Computed values

formula	symmetry	theory	result	expt.
A15 Nb3Sn	-	vdW-DF-cx	unit cell dimension a 5.265 Å	a = 5.29 Å (A15, annealed at 1200 C)
h-YMnO3	P63cm	hybrid DFT (HSE06)	unit cell dimension a 6.125 Å; c-axis length 11.385 Å	a = 6.13, c = 11.505 Å (hexagonal, 298 K)
spinel CuRh2S4	Fd-3m	HSE06+D3	unit cell dimension a 9.677 Å	a = 9.79 Å (cubic spinel, ceramic, X-ray diffraction)
NdN	Fm-3m	AM05	unit cell dimension a 5.109 Å	a = 5.161 Å (diffraction)
CoGa3	P42/mnm	r2SCANh	unit cell dimension a 6.163 Å; c-axis length 6.361 Å	a = 6.237, c = 6.435 Å (diffraction)
vacancy-ordered double perovskite Rb2SnBr6	Fm-3m	rVV10	unit cell dimension a 10.670 Å	a = 10.6 Å (J1_1 (K2PtCl6 type), diffraction)
EuZn2P2	P-3m1	rVV10	unit cell dimension a 4.113 Å; c-axis length 6.870 Å	a = 4.085, c = 7.002 Å (trigonal anti-La2O3 (CaAl2Si2) type, single crystal, 213 K, single-crystal X-ray diffraction)
bertrandite (Be4Si2O7(OH)2)	-	optB88-vdW	unit cell dimension a 8.732 Å; b 15.218 Å; c-axis length 4.587 Å	a = 8.713, b = 15.268, c = 4.568 Å (diffraction, on the paper's own axes)
orthorhombic CaCl2	Pnnm	HSE06+D3	unit cell dimension a 6.098 Å; b 6.429 Å; c-axis length 4.124 Å	a = 6.24, c = 4.2 Å (on the paper's own axes)
B2 TiRu	Pm-3m	vdW-DF2	unit cell dimension a 3.142 Å	a = 3.06 Å
BaZnF4	Cmc21	hybrid DFT (HSE06)	unit cell dimension a 4.187 Å; b 14.796 Å; c-axis length 5.899 Å	a = 4.191, b = 14.513, c = 5.835 Å (10 K, synchrotron powder diffraction, on the paper's own axes)
3C-SiC	-	revTPSS	unit cell dimension a 4.357 Å	a = 4.36 Å (3C, 300 K)
GdAlO3 perovskite	Pnma	LAK	unit cell dimension a 5.340 Å; b 7.492 Å; c-axis length 5.279 Å	a = 5.305, b = 7.449, c = 5.254 Å (295 K, diffraction, on the paper's own axes)
chalcopyrite CdSnAs2	I-42d	DFT (r2SCAN)	unit cell dimension a 6.147 Å; c-axis length 12.026 Å	a = 6.093 Å
Re2C	P63/mmc	r2SCAN+D3	unit cell dimension a 2.838 Å; c-axis length 9.827 Å	a = 2.842, c = 9.858 Å (powder XRD)
GaV4S8	F-43m	LAK	unit cell dimension a 9.832 Å	a = 9.665 Å (295 K, synchrotron powder X-ray diffraction)